DFT results

Formula & Space group & measured & Method & Result \\
\hline
N4 Pb1 Si2 & Pm & - & GFN1-xTB (tight binding) & G$_{Hill}$ 56.92 GPa; polycrystalline Young's modulus (Hill) 147.9 GPa \\
As2 B1 In1 & P$\bar{4}$m2 & - & GGA-PBE & G$_{Hill}$ 41.37 GPa; polycrystalline Young's modulus (Hill) 104.6 GPa; elastic stiffness c11 128.4 GPa; elastic stiffness c12 33.51 GPa; elastic stiffness c13 50.68 GPa; elastic stiffness c33 142.6 GPa \\
open-framework Si (Si24) & - & Si (Fd-3m): shear modulus = 66.6 GPa (isotropic aggregate from single-crystal elastic constants), Young's modulus = 160 GPa (roughly), Vickers hardness = 12 GPa, longitudinal speed of sound = 9 km/s (293 K); Si (phase not stated): Poisson's ratio = 0.22 (single crystal, listed for {111} silicon) & PET-MAD-S 1.6 (machine-learned potential) & G$_{Hill}$ 48.93 GPa; polycrystalline Young's modulus (Hill) 121.5 GPa; E − E(diamond structure) 125.9 meV atom⁻¹; VRH Poisson's ratio 0.241; hardness (Vickers, empirical estimate) 7.388 GPa; longitudinal sound velocity v$_l$ (polycrystalline) 8.189 km s⁻¹ \\
ordered Sc$_{0.5}$In$_{0.5}$N & P4/mmm & - & PET-OMat-S (machine-learned potential) & G$_{Hill}$ 111.0 GPa; polycrystalline Young's modulus (Hill) 275.5 GPa; elastic stiffness c11 357.1 GPa; elastic stiffness c12 66.30 GPa; elastic stiffness c13 119.6 GPa; elastic stiffness c33 271.1 GPa \\